DFT results

CdCaOS in P63mc, on the lattice of CaCdOSe by SG4 -> computed band gap 1.58 eV
Au5YAs in P4/mmm by PBEsol -> computed band gap 0.00 eV
ordered Cs0.5Rb0.5HS in Pm, +0.75% biaxial strain in the (100) plane by PET-OMat-S (machine-learned potential) (remark: without LO-TO splitting) -> top optical phonon 2600 cm-1
GaAg2BS4 in I-4 by r2SCAN -> mean electron mass 0.22 m_e
sphalerite-type CdTe, +3% uniaxial strain along [001] by PET-OMat-S (machine-learned potential) -> volume 36.6 Å³/atom; vs measured: unstrained CdTe (F-43m): volume 34.01 Å³/atom (diffraction)
Hf3Te2SeH3I3 in Cm by TASK -> hole mass (harmonic mean over directions) 0.631 m_e
LuCuO2 in P63/mmc by r2SCAN -> lowest optical phonon at the zone centre (negative if imaginary) 29.24 cm⁻¹, mean electronic relative permittivity 4.796, long-wavelength refractive index (mean over directions) 2.190, birefringence (extraordinary less ordinary index) -0.176
CoNb2Ta2 in I4/mmm by PET-OMat-S (machine-learned potential) -> volume 16.7 Å³/atom
In2Au2Ca in I4/mmm by HSE06 -> density of states within about 0.2 eV of the Fermi level 0.453 states/eV per atom
ordered Cd0.5Hg0.5Te in R3m by GAM -> computed band gap 0.00 eV
ordered AlTlS0.5Se1.5 in P3m1, -2% biaxial strain in the (0001) plane by GW (G₀W₀@HSE06) -> computed band gap 0.44 eV
Zr2Mg3 in R-3m, +3% biaxial strain in the (0001) plane, other dimensions held by PBEsol -> density of states within about 0.2 eV of the Fermi level 0.716 states/eV per atom, energy relative to the unstrained cell 15.14 meV/atom, mean in-plane stress, positive in tension 3.528 GPa
ZnBaO2 in Cmcm, -1% biaxial strain in the (001) plane by LDA -> energy relative to the unstrained cell 2.538 meV/atom, mean in-plane stress, positive in tension -2.634 GPa
Ni3Ge in P63/mmc, -2.4% uniaxial strain along [1-100] by r2SCAN -> computed band gap 0.00 eV
HfSi2Ge3N8 in C2/m by r2SCAN+D3(BJ)-ATM -> energy of mixing from Si3Ge3N8 and Hf3Ge3N8 in the R-3m structure 117.0 meV/atom
MgCN2 in R-3m, -3% uniaxial strain along [11-20] by LDA -> energy relative to the unstrained cell 3.591 meV/atom, uniaxial stress, positive in tension -4.356 GPa
AuCaSi in Pmma by HSE06 (remark: doubtful) -> density of states within about 0.2 eV of the Fermi level 0.209 states/eV per atom
Ti4NiCu3 in P4mm by r2SCAN (remark: without LO-TO splitting) -> top optical phonon 311 cm-1
NbGaO4 in F-43m by MS-B86bl -> mean electron mass 3.34 m_e
MoYN3 in Ama2 by r2SCAN+rVV10 -> hole mass (harmonic mean over directions) 0.839 m_e
AlSe in P63/mmc by RPA@r2SCAN -> energy of formation -0.40 eV/atom
PtZr2S6 in P-3m1, +2% uniaxial strain along [1-100] by TASK -> computed band gap 1.18 eV
K2RhO2F in P-3m1 by r2SCAN -> volume 13.9 Å³/atom
Zr4Sc in I4/m by PET-OMAD-S (machine-learned potential) -> elastic constant C44 40.98 GPa, Poisson's ratio (Hill average) 0.367, longitudinal speed of sound in a polycrystal 4.090 km/s, transverse speed of sound in a polycrystal 1.874 km/s, elastic Debye temperature 223.5 K